First-principles data

Q: What does DFT-r2SCAN give for MnNb (Pm-3m)?
A: The shear modulus is 106 GPa and the Young's modulus is 277 GPa.

Q: What does DFT-r2SCAN give for Co2Fe3Y (P6/mmm)?
A: The shear modulus is 65 GPa and the Young's modulus is 168 GPa.

Task: estimate the DFT-r2SCAN result for a (0001)-oriented surface of Fe3Mo2WGe3 (P3m1) (spin-restricted) (remark: may be polar).
Answer: surface energy 2.53 J/m²

Task: estimate the DFT-r2SCAN result for a (101)-oriented surface of Sn2Fe (I4/mcm).
Answer: work function 4.29 eV

Q: What does DFT-HSE06 give for NaSrP (P-62m)?
A: The theoretical band gap is 2.04 eV.

Task: estimate the DFT-r2SCAN result for Zr15Hf4LuLiO39 (P1).
Answer: net magnetic moment 0.00 μB per atom

Task: estimate the G0W0 from r2SCAN, with the vacuum from r2SCAN result for a (110)-oriented surface of Al2ZnGeN4 (I-42m).
Answer: electron affinity by G0W0 at the most stable face 2.88 eV and ionisation energy by G0W0 at the most stable face 7.51 eV

Q: What does DFT-r2SCAN give for ordered BaHf0.5Zr0.5O3 (Fm-3m)?
A: The formation energy is -3.64 eV per atom.

Task: estimate the DFT-r2SCAN result for cubic pyrochlore Ta2Ca2O7.
Answer: volume 12.9 Å³ per atom
In experiments on it, the volume is 12.67 Å³/atom (diffraction).

Task: estimate the DFT-HSE06 result for Sm3AlO6 (R-3) (remark: 4f levels left out).
Answer: theoretical least direct gap 5.76 eV

Q: What does RPBE give for a (103)-oriented surface of Ni2Fe (I4/mmm) (slab: large)?
A: The adsorption energy of O by RPBE is -0.20 eV.

Task: estimate the DFT-r2SCAN result for Li3Sr2CuSi2O8 (P21212).
Answer: net magnetic moment 0.00 μB per atom

Task: estimate the DFT-r2SCAN result for a (001)-oriented surface of BiAs3O9 (Cc) (remark: may be polar).
Answer: surface energy 0.68 J/m²

Q: What does DFT-r2SCAN give for Mn9Pd10Ge8 (Cm)?
A: The shear modulus is 38 GPa and the Young's modulus is 104 GPa.

Q: What does DFT-r2SCAN give for Mo3LiK3Se5 (P-1)?
A: The volume is 25.0 Å³ per atom.

Q: What does DFT-r2SCAN give for SnAl7Cu24 (I4/mmm)?
A: The net magnetic moment is 0.00 μB per atom.

Task: estimate the DFT-r2SCAN result for ordered Zr2Ge0.5Si0.5 (P4/mcc).
Answer: density 6.53 g/cm³, energy above competing phases 0 meV/atom, cohesive energy 6.03 eV/atom and states at Fermi level 0.46 per eV per atom

Q: What does DFT-r2SCAN give for CaMn6Sn6 (P6/mmm)?
A: The bulk modulus is 60 GPa.

Task: estimate the DFT-r2SCAN result for Zr2Sn2C (P-3m1).
Answer: volume 20.2 Å³ per atom

Task: estimate the DFT-r2SCAN result for NiLu2Sb2 (R3m).
Answer: shear modulus 52 GPa and Young's modulus 130 GPa

Task: estimate the DFT-r2SCAN result for CrSi2N4 (R3m).
Answer: net magnetic moment 0.00 μB per atom

Q: What does r2SCAN+rVV10 give for Zn2CuPt (I4/mmm)?
A: The bulk modulus is 172 GPa.

Q: What does DFT-r2SCAN give for LiAlGeTe4 (I-4)?
A: The net magnetic moment is 0.00 μB per atom.

Task: estimate the DFT-r2SCAN result for ScSbSe3 (C2/c).
Answer: electronic permittivity by r2SCAN 10.79

Q: What does DFT-r2SCAN give for the (110) surface of Ag5Pb3Zn8In(AsO4)12 (C2) (remark: may be polar)?
A: The surface energy is 0.61 J/m².

Task: estimate the DFT-r2SCAN result for the (010) surface of OsIrSiP7 (P21) (remark: may be polar).
Answer: surface energy 1.57 J/m²

Q: What does DFT-r2SCAN give for ordered Cs1.5K0.5TeO3 (P321)?
A: The hole mass in the heaviest direction is 4.60 mₑ, the holes' distance to the next band at their edge is 0.21 eV, the holes' least distance to the next band, among the states near their edge is 0.00 eV and the distance from the holes' edge to the other spin's is 0.00 eV.

Q: What does r2SCAN+U give for a (021)-oriented surface of MnMg3O4 (Cmmm)?
A: The surface energy is 0.97 J/m².

Task: estimate the DFT-r2SCAN result for Mg2Ti18Al4C15 (C2/m).
Answer: density 4.25 g/cm³, energy above competing phases 33 meV/atom, cohesive energy 6.37 eV/atom and states at Fermi level 0.22 per eV per atom

Task: estimate the DFT-HSE06 result for MoSm6O12 (R-3).
Answer: density 7.21 g/cm³ and energy above competing phases 13 meV/atom

Q: What does DFT-r2SCAN give for the (01-11) surface of CoNiAlSi2 (P3m1)?
A: The adsorption energy of whole H2 in r2SCAN is -0.35 eV.

Task: estimate the r2SCAN+rVV10 result for Li2H4TeO6 (C2/m).
Answer: volume 8.2 Å³ per atom